{"compound": "Cd₆S₅Se", "space_group": "P3m1", "method": "GGA-PBEsol", "crystal density [g/cm³]": 4.987, "mean NN distance [Å]": 2.534, "lattice parameter along the a axis [Å]": 4.154, "cell parameter along the c axis [Å]": 20.36, "average of the 4 shortest interatomic distances from the Cd site [Å]": 2.545}
{"compound": "lanthanum boride LaB₆", "space_group": "Pm3̄m", "system": "strained +1.5% in shear between [110] and [001]", "method": "GGA-PBE", "mean NN distance [Å]": 1.855, "distance from boron to the closest atom in its first coordination shell [Å]": 1.659, "longest B–neighbour distance in the first coordination sphere [Å]": 1.765}
{"compound": "GaBi", "space_group": "P4/mmm", "method": "GGA-PBE", "formation energy per atom [eV per atom]": 0.08}
{"compound": "Sn3GeO4", "space_group": "Cm", "system": "at 8 GPa", "method": "GGA-PBEsol", "electron effective mass m* [mₑ]": 0.24}
{"compound": "B₃Al₅N₈", "space_group": "Pm", "method": "SevenNet-0 (machine-learned potential)", "remark": "without LO-TO splitting", "highest-frequency Γ mode without LO–TO splitting [cm⁻¹]": 938}
{"compound": "tin silicide Sn₂Si", "space_group": "P3m1", "method": "GFN1-xTB (tight binding)", "volume [Å3/atom]": 29.6}
{"compound": "wurtzite ZnTe", "space_group": "P6₃mc", "system": "(0001) in-plane biaxial strain of +3%", "method": "bond-order (force field)", "E_strained − E_unstrained [meV/atom]": 13.72, "mean in-plane normal stress in the tension-positive convention [GPa]": 2.483}
{"compound": "barium boride BaB₆", "space_group": "Pm3̄m", "system": "(110) in-plane biaxial strain of -2.4%", "method": "GGA-PBEsol", "E_strained − E_unstrained [meV/atom]": 15.28, "mean in-plane normal stress in the tension-positive convention [GPa]": -9.626}
{"compound": "indium gallium aluminum oxide InGaAl₂O₆", "space_group": "R3", "system": "P = 4 GPa", "method": "GGA-PBE", "volume [Å3/atom]": 9.9}
{"compound": "intermetallic RuNiAl₂", "space_group": "P4/mmm", "system": "(001) in-plane biaxial strain of -0.8%", "method": "GGA-PBE", "lattice parameter along the a axis [Å]": 2.978, "cell parameter along the c axis [Å]": 5.762, "crystal density [g/cm³]": 6.945, "mean NN distance [Å]": 2.551, "distance from aluminum to the closest atom in its first coordination shell [Å]": 2.550, "longest Al–neighbour distance in the first coordination sphere [Å]": 2.978}
{"compound": "hafnium titanium oxide HfTi₃O₈", "space_group": "Cmmm", "system": "(001) in-plane biaxial strain of -1%", "method": "GFN1-xTB (tight binding)", "volume [Å3/atom]": 9.5}
{"compound": "Ge2SiC", "space_group": "P-4m2", "method": "GGA-PBE", "DOS near EF (about ±0.2 eV) [states/eV per atom]": 0.067}
{"compound": "Bi₃Te₂Se", "space_group": "P3m1", "system": "uniaxial strain ∥ [11̄00]: -4.5%, transverse dimensions constant", "method": "HSE06 hybrid DFT", "remark": "doubtful: the gap is so narrow that the bands may be crossed or inverted", "calculated minimum direct energy gap [eV]": 0.392}
{"compound": "luzonite-type InGa₃P₄", "space_group": "P4̄3m", "method": "GGA-PBE", "formation energy per atom [eV per atom]": -0.36}
{"compound": "MnFeAs", "space_group": "P-62m", "system": "+3% biaxial strain in the (10-10) plane", "method": "PET-OMat-S (machine-learned potential)", "E_strained − E_unstrained [meV/atom]": 14.03, "mean in-plane normal stress in the tension-positive convention [GPa]": 5.587}
{"compound": "lanthanum vanadium oxide LaVO₃", "space_group": "Pm3̄m", "expt.": "LaVO3 (distorted perovskite, Pnma): ordered moment 1.3 μB (for V, neutron scattering)", "method": "optB86b-vdW", "DOS near EF (about ±0.2 eV) [states/eV per atom]": 0.557, "degree of spin polarisation around EF [%]": 24.58, "maximum local spin moment [Bohr magnetons]": 0.493}
{"compound": "scandium gallium oxide Sc₃GaO₆", "space_group": "R3", "method": "MACE-MPA-0 (machine-learned potential)", "volume [Å3/atom]": 11.5}
{"compound": "Ga₄TeSe₂S", "space_group": "P3m1", "method": "PBE+D3", "formation energy per atom [eV per atom]": -0.58}
{"compound": "calcium lead fluoride Ca₃PbF₈", "space_group": "P4/mmm", "system": "strained +1.8% in shear between [110] and [001]", "method": "r2SCAN meta-GGA", "electron effective mass m* [mₑ]": 1.29}
{"compound": "RbO", "space_group": "Fm-3m", "method": "GGA-PBEsol", "volume [Å3/atom]": 21.8}
{"compound": "HfZr2N3", "space_group": "P63/mmc", "method": "GGA-PBE", "remark": "doubtful: it includes the strain energy of another functional's geometry", "ΔE relative to the P6̄m2 configuration [meV/atom]": -0.031}
{"compound": "MnSnO3", "space_group": "R3c", "system": "+2% biaxial strain in the (0001) plane", "expt.": "unstrained MnSnO3 (R-3): volume 12.02 Å³/atom (diffraction)", "method": "GGA-PBEsol", "volume [Å3/atom]": 11.9}
{"compound": "scandium aluminum nitride ScAl₅N₆", "space_group": "P3m1", "method": "PET-MAD-S 1.6 (machine-learned potential)", "single-crystal elastic constant C44 [GPa]": 62.44, "Poisson's ratio (Hill)": 0.291, "isotropic aggregate VP [km s⁻¹]": 9.572, "S-wave velocity of the polycrystalline material [km s⁻¹]": 5.196, "Debye temperature from elastic constants [K]": 775.0}
{"compound": "calcium tin chloride CaSnCl₄", "space_group": "P4/nmm", "method": "rev-vdW-DF2", "reciprocal of the direction-averaged inverse hole effective mass [mₑ]": 1.520}
{"compound": "Cu2HgSnSe4", "space_group": "I-4", "system": "-2% biaxial strain in the (001) plane", "expt.": "unstrained Cu2HgSnSe4 (tetragonal, I-42m): band gap 0.17 eV", "method": "GGA-PBE", "calculated band gap Eg [eV]": 0.00}
{"compound": "intermetallic Co₃PdPt₂", "space_group": "P3m1", "system": "using the Co₃PdNi₂ cell parameters", "method": "r2SCAN meta-GGA", "DOS near EF (about ±0.2 eV) [states/eV per atom]": 0.683, "degree of spin polarisation around EF [%]": -59.60, "maximum local spin moment [Bohr magnetons]": 1.970}
{"compound": "Heusler TiCo2Sn", "space_group": "Fm-3m", "expt.": "formation enthalpy -0.398 eV/atom (powder, 298 K, high-temperature direct synthesis calorimetry)", "method": "GGA-PBEsol", "formation energy per atom [eV per atom]": -0.43}
{"compound": "Al₄TeSe₂S", "space_group": "P3m1", "method": "PBE+D3(BJ)", "single-crystal elastic constant C13 [GPa]": 10.09, "single-crystal elastic constant C33 [GPa]": 36.43, "single-crystal elastic constant C44 [GPa]": 9.27, "Poisson's ratio (Hill)": 0.246}
{"compound": "Ga₄Se₃S", "space_group": "P6̄m2", "method": "DFT-LDA", "electron effective mass m* [mₑ]": 0.13}
{"compound": "BiAs6", "space_group": "C2/m", "method": "WC", "volume [Å3/atom]": 22.1}
{"compound": "titanium nickel silicide TiNiSi", "space_group": "F4̄3m", "method": "GGA-PBE", "remark": "doubtful", "mean high-frequency relative permittivity": 21.64, "directionally averaged long-wavelength refractive index": 4.652}
{"compound": "FeO4", "space_group": "C2/c", "method": "r²SCAN+D3(BJ)", "electron effective mass m* [mₑ]": 1.88}